## rhombohedral HgPb$_3$Se$_3$Te (R3m), at 6 gigapascals
PET-OMAD-S (machine-learned potential) results
remark: without LO-TO splitting
highest Γ-point phonon frequency: 159 cm⁻¹

## Ti8Mo2NiPt (I4/mmm), +1.5% biaxial strain in the (100) plane, other dimensions held
PET-OMAD-S (machine-learned potential) results
remark: without LO-TO splitting
highest Γ-point phonon frequency: 267 cm⁻¹

## rhombohedral Co$_4$P$_4$SeS$_3$ (R3), (10-10) biaxial strain, ε = -1.2%
DFT (PBEsol) results
remark: without LO-TO splitting
highest Γ-point phonon frequency: 467 cm⁻¹

## tetragonal ZrGeO$_4$ (I4$_1$/amd)
r2SCAN meta-GGA results
remark: without LO-TO splitting
highest Γ-point phonon frequency: 909 cm⁻¹
experiment: ZrGeO4 (I41/a): highest zone-centre phonon 802 cm⁻¹ (powder, Raman spectroscopy)